At the r2SCAN+rVV10 level, ordered Sc₀.₂₅Ga₀.₂₅Al₀.₅N in P4̄2m ((001) in-plane biaxial strain of +1%) shows a theoretical bandgap of 3.43 eV.

According to optB88-vdW, Sr₂ZnSbBi in Pmmn has a theoretical bandgap of 0.00 eV.

According to r2SCAN, MnFeNiGa in Imm2 has a theoretical bandgap of 0.00 eV.

According to mBJ, BiSbSTe₂ in Cm (uniaxial ε_[010] = +2%, ε⊥ = 0) has a theoretical bandgap of 0.69 eV.

At the DD-PBE0 level, Cu2ZnSiS2Se2 in Fmm2 (at 2 GPa) shows a theoretical bandgap of 1.89 eV.

According to PBE0, Li2ClI in I-42d (+3% biaxial strain in the (001) plane) has a theoretical bandgap of 6.11 eV.

At the rVV10 level, HfSnPtSe₆ in R3 ((0001) in-plane biaxial strain of -2.4%) shows a theoretical bandgap of 0.59 eV.

At the rMS-RPBEl level, ordered Ga₀.₄Al₀.₆N in R3m shows a theoretical bandgap of 2.88 eV. Experimentally, Ga0.4Al0.6N (alloy, P63mc) has a band gap of 5.0 eV (film, 10 K, band-edge photoluminescence peak).

At the revPBE0 level, Pb₄SnS₃Se₂ in Imm2 shows a theoretical bandgap of 1.35 eV.

At the DD-r2SCANH level, ordered Hf₀.₇₅Ti₀.₂₅RhP in P4̄3m shows a theoretical bandgap of 1.75 eV.

According to HSE06, ZrRh₂Zn in Fm3̄m (constrained to the TiRh₂Zn lattice) has a theoretical bandgap of 0.00 eV.

According to PBEsol, Mg₄RhAg in P4/mmm (at 4.5 GPa) has a theoretical bandgap of 0.00 eV.

At the HSE06 level, SrTiIrGa in F4̄3m shows a theoretical bandgap of 0.99 eV.

At the SOGGA level, W2SeSTe2 in P1 shows a theoretical bandgap of 0.95 eV.

According to LDA, Hf3Rh6Zn2Ga in Immm has a theoretical bandgap of 0.00 eV.

At the WC level, ScAlCO in P6₃mc ([11̄00] axis strained uniaxially by +1.6%) shows a theoretical bandgap of 1.10 eV.

According to r2SCAN, ordered KNa₀.₅Li₀.₅ZnSe₂ in C222 has a theoretical bandgap of 2.08 eV.

At the HSE06 level, SrCa₂Al₂As₄ in C2/m shows a theoretical bandgap of 0.92 eV.

According to HSE06, Ca2Ir2GaSi in P4mm has a theoretical bandgap of 0.00 eV.

According to GW (G0W0@HSE06), BaPdO₃ in P6₃mc ([112̄0] axis strained uniaxially by +2.4%) has a theoretical bandgap of 3.91 eV.

According to HISS, ordered Mg₀.₂₅Hg₀.₂₅Zn₀.₅Se in P4̄m2 has a theoretical bandgap of 2.11 eV.

At the HSE06+D3(BJ) level, GaS in R3̄m shows a theoretical bandgap of 2.43 eV. When GaS (3-layer polytype, R-3m) is measured, the band gap is 2.55 eV (film, room-temperature photoluminescence).

At the PBEsol level, ordered CaS₀.₇₅Se₀.₂₅ in P4/mmm (at 0.5 GPa) shows a theoretical bandgap of 2.00 eV.

At the SG4 level, TiMoC in R3̄m (constrained to the TiNbC lattice) shows a theoretical bandgap of 0.00 eV.

At the HSE06 level, Ca₃Zn₃S₄Te₂ in P3m1 shows a theoretical bandgap of 0.95 eV.

At the HSE06 level, ordered GaAs₀.₈Sb₀.₂ in I4̄ shows a theoretical bandgap of 1.18 eV.

According to HISS, Gd₅In in P4/mmm (remark: doubtful: it relaxed to a cell whose proportions differ from the given one's by over 8%) has a theoretical bandgap of 0.00 eV.

According to r2SCAN, WO₂ in R3m has a theoretical bandgap of 1.16 eV.

At the HSE06 level, SrPd3Au2 in P6/mmm shows a theoretical bandgap of 0.00 eV.

At the GW (G0W0@r2SCAN) level, AsF₄ in P1 shows a theoretical bandgap of 8.52 eV.

At the HSE06 level, CaZn3Ge in I4mm shows a theoretical bandgap of 0.00 eV.

At the DD-RSH-CAM level, CaHfN₂ in I4̄2d shows a theoretical bandgap of 3.94 eV.